Cu3Au-type FeAu3 | PET-OMat-S (machine-learned potential) (remark: not the ground state) | enthalpy of formation 0.16 eV/atom
orthorhombic Zn4S5F3 (Imm2) | GGA-PBEsol (remark: doubtful: it includes the strain energy of another functional's geometry) | enthalpy of formation -0.76 eV/atom
orthorhombic SrCaTiMnO6 (Pmmm) | GGA-PBE (remark: doubtful: it includes the strain energy of another functional's geometry) | enthalpy of formation -2.89 eV/atom
WMo3Se2Te6 (P-6m2) | rev-vdW-DF2 | enthalpy of formation -0.29 eV/atom
tetragonal HfSiO4 (I-4m2) | GGA-PBEsol | enthalpy of formation -3.06 eV/atom [observed: HfSiO4 (I41/amd): formation enthalpy -2050 kJ/mol (powder, 298 K, drop solution calorimetry)]
Hf2Cd (I4/mmm) | TPSS | enthalpy of formation -0.09 eV/atom
SrCaTiO4 (I4mm) | GGA-PBE | enthalpy of formation -3.06 eV/atom
trigonal WMoSeTe3 (P-3m1) | rev-vdW-DF2 | enthalpy of formation -0.24 eV/atom
orthorhombic Al3B5N8 (Pmm2) | DFT-LDA (remark: doubtful: it includes the strain energy of another functional's geometry) | enthalpy of formation -1.10 eV/atom
trigonal Ge2Y2Te5 (P-3m1) | DFT-LDA (remark: doubtful: it includes the strain energy of another functional's geometry) | enthalpy of formation -0.76 eV/atom
tetragonal Fe3Pt2Ni3 (P4mm) | GGA-PBE | enthalpy of formation -0.14 eV/atom
MgCdZnO3 (P3m1) | SevenNet-0 (machine-learned potential) | enthalpy of formation -1.67 eV/atom
trigonal ZrTa5C6 (P-3m1) | GGA-PBE | enthalpy of formation -0.72 eV/atom
half-Heusler TiRuSb | MACE-MPA-0 (machine-learned potential) | enthalpy of formation -0.51 eV/atom
rock-salt VN | GGA-PBE | enthalpy of formation -0.99 eV/atom [observed: formation enthalpy -217.1 kJ/mol (combustion calorimetry)]
rhombohedral NbCu (R-3m) | DFT-LDA (remark: doubtful: it includes the strain energy of another functional's geometry) | enthalpy of formation 0.26 eV/atom
orthorhombic Al2TeSe (Fmmm) | MACE-MPA-0 (machine-learned potential) | enthalpy of formation -0.29 eV/atom
rhombohedral InGa3P2Sb2 (R3m) | SevenNet-0 (machine-learned potential) | enthalpy of formation -0.20 eV/atom
cubic V2HfSi (Fm-3m) | PET-OMat-S (machine-learned potential) | enthalpy of formation -0.12 eV/atom
rhombohedral Y2Hf3C4P (R3m) | GGA-PBE (remark: doubtful: it includes the strain energy of another functional's geometry) | enthalpy of formation -0.82 eV/atom
hexagonal CoCu (P-6m2) | r²SCAN+rVV10 | enthalpy of formation 0.11 eV/atom
ZrMoPBr (Pmm2) | DFT-LDA (remark: doubtful: it includes the strain energy of another functional's geometry) | enthalpy of formation -0.73 eV/atom
mattagamite (CoTe2) | r²SCAN (remark: doubtful: it includes the strain energy of another functional's geometry) | enthalpy of formation -0.13 eV/atom [observed: formation enthalpy -19.5 kcal/mol (measured at 603-723 K, corrected to 298 K with estimated heat capacity change, emf cell)]
Re2SSeTe2 (P3m1) | DFT-LDA | enthalpy of formation 0.04 eV/atom